First-principles data

PET-MAD-S 1.6 (machine-learned potential) gives the Sr2CdSb2(100) surface (Cmc21) (9.5 Å thick) a surface energy σ of 0.8 J/m^2. r2SCAN predicts that a neutral Sn vacancy (site 3 of 3) in Au4Ga3Sn3 (P3m1) (40-atom cell, from the pure elements) (remark: doubtful) has a formation enthalpy of 0.6 eV. MACE-MPA-0 (machine-learned potential) gives Mn3FeCo4 (Pmm2) a Hill shear modulus of 82.23 GPa, a Hill-averaged Young's modulus of 212.5 GPa, a maximum zone-centre vibrational frequency of the computational cell of 219.9 cm-1, a ΔH_mix relative to Mn3Fe5 (Pmm2) and Mn3Co5 (Pmm2) of -4.197 meV atom⁻¹, a Poisson's ratio (Voigt–Reuss–Hill average) of 0.292 and a polycrystalline longitudinal sound velocity of 5.630 km s⁻¹. r2SCAN+SOC gives the IrPdSi2(010) surface (Pmc21) (6.1 Å thick) a surface energy σ of 2.0 J/m^2. r2SCAN+D3(BJ)-ATM gives the RbAu2PSe4(001) surface (I222) (13.1 Å thick) an ionisation energy of 5.3 eV. r2SCAN+SOC predicts that the Na(Au) defect in A15 Ta3Au (substitution level 1/8) has a ΔE_sub of 4.1 eV. r2SCAN predicts that the YNiIn(10-10) surface (P-62m) (6.4 Å thick) has a ⟨d_NN⟩ of 2.710 Å, an extent of the slab's atomic coordinates along the surface normal of 4.863 Å and a min. internuclear distance of 2.606 Å. HSE06 gives the (11-20) surface of FeIr2Pd (R3m) (5.4 Å film) (remark: doubtful: it includes the strain energy of another functional's geometry) a surface energy σ of 2.2 J/m^2. r2SCAN+D3(BJ)-ATM gives the Sb(Zn) defect in wurtzstannite copper zinc silicon selenide (substitution level 1/4) a theoretical widest band gap in the vicinity of the Fermi level of 0.444 eV and a theoretical highest occupied to lowest unoccupied eigenvalue gap of 0.444 eV. In experiments on Cu2ZnSiSe4 (Pmn21), the band gap is 2.35 eV (roughly, a direct gap, at room temperature, by electrolyte electroreflectance, on a single crystal). WC gives the (100) surface of Hf2PtGa2 (C2/m) (9.0 Å film) a density of electronic states g(E) within roughly 0.2 eV on either side of the Fermi level of 0.759 states/eV per atom. MACE-MPA-0 (machine-learned potential) gives B4PN3 (Imm2) (remark: doubtful: it includes the strain energy of another functional's geometry) a ΔH_mix relative to BN (Fmm2) and BP (Fmm2) of 394.8 meV atom⁻¹. r2SCAN+rVV10 gives the cesium iodate(110) surface (Pmn21) (15.0 Å thick) a theoretical band gap of 3.8 eV. Experimentally, bulk CsIO3 (R3m) has a band gap of 4.2 eV (powder). v2-sregTM gives the neutral O(i) defect in Hf5ZrN5 (C2/m) (supercell of 44 atoms) a density of electronic states g(E) within roughly 0.4 eV on either side of the Fermi level of 0.345 states/eV per atom. PBEsol gives the neutral In(Sc) defect (site 2 of 2) in Sc3In3Ga2N8 (C2/m) (48-atom cell, μ_i = μ_i(pure element)) a formation enthalpy of 4.4 eV. PBEsol predicts that LaIrAl (Pnma) has a K_0 of 110 GPa. LDA gives YBiSb4O8BrCl (I4mm) a hole conductivity effective mass (directional harmonic mean) of 1.092 mₑ and a ΔH_mix relative to Bi2Sb4O8BrCl (I4/mmm) and Y2Sb4O8BrCl (I4/mmm) of 1.529 meV atom⁻¹. r2SCAN predicts that Ru10SiGe (C2/m) has a mean atomic volume of 14 Å³/atom. r2SCAN predicts that the neutral V(Ag) defect (site 1 of 3) in MgAg3 (C2/m) (supercell of 32 atoms) has a density of electronic states g(E) within roughly 0.4 eV on either side of the Fermi level of 0.255 states/eV per atom. HSEsol predicts that Ag2PdCoF6 (P-1) has a magnetic moment per atom of 0.3 μ_B/atom. HSE12 predicts that the chromium antimony trisulfide(001) surface (Pnma) (12.5 Å thick) has an ionisation energy of 6.0 eV. SevenNet-l3i5 (machine-learned potential) predicts that Y2S2Se (Immm) has a Hill shear modulus of 23.66 GPa, a Hill-averaged Young's modulus of 61.16 GPa, a Poisson's ratio (Voigt–Reuss–Hill average) of 0.293, a polycrystalline longitudinal sound velocity of 4.604 km s⁻¹, a transverse acoustic velocity v_T in polycrystalline form of 2.493 km s⁻¹ and a Debye temperature from elastic wave velocities of 272.8 K. r2SCAN predicts that LaIr3Pt2 (P6/mmm) has a unit-cell parameter a of 5.362 Å and a c lattice constant of 4.353 Å. r2SCAN+D3(BJ) gives the Cr(Ga) defect (site 1 of 2) in γ-gallium selenide (R3m) (substitution level 1/14) a M_tot per cell of 3 μB and a highest spin magnetic moment among all atomic sites of 3.182 μB. LDA predicts that the Cu2HgGeSe2Te2(110) surface (Fmm2) (8.9 Å thick) (remark: doubtful: it includes the strain energy of another functional's geometry) has a surface energy σ of 0.8 J/m^2. LDA predicts that BaSi2-type barium digermanide has a theoretical widest band gap in the vicinity of the Fermi level of 0.523 eV and a theoretical highest occupied to lowest unoccupied eigenvalue gap of 0.523 eV. In the lab, it shows a band gap of 1.0 eV (orthorhombic). PBEsol gives the neutral V(Ba) defect in Ba2CuO2F2 (I4/mmm) (35-atom cell, μ_i = μ_i(pure element)) a formation enthalpy of 6.3 eV. TASK predicts that the CaScCu2Ga2(11-20) surface (P-3m1) (8.6 Å thick) has a work function of 3.6 eV. PBEsol predicts that the Sn(Pd) defect in PdIn (Pm-3m) (substitution level 1/16) has a ΔE_sub of 2.3 eV. HSE06 predicts that the neutral Ag(Pd) defect (site 1 of 4) in ScPd9Ag2 (P4/mmm) (supercell of 24 atoms) has a density of electronic states g(E) within roughly 0.4 eV on either side of the Fermi level of 0.525 states/eV per atom. LDA gives the Cd(In) defect in Y2Sc3InN6 (Pmmm) (substitution level 1/4) (remark: doubtful: it includes the strain energy of another functional's geometry) a ΔE_sub of 1.2 eV. vdW-DF gives the neutral V(Hf) defect in hafnium titanate (Pnc2) (supercell of 24 atoms) a theoretical widest band gap in the vicinity of the Fermi level of 2.352 eV and a theoretical highest occupied to lowest unoccupied eigenvalue gap of 0.079 eV. In experiments on HfTiO4 (orthorhombic, Pbcn), the optical gap is 3.42 eV (film, as deposited, indirect allowed transition, XPS Hf:Ti 0.48:0.52, optical absorption). PET-OMat-S (machine-learned potential) gives the Ge(In) defect in tetragonal silver indium sulfide (substitution level 1/8) a ΔE_sub of 1.2 eV.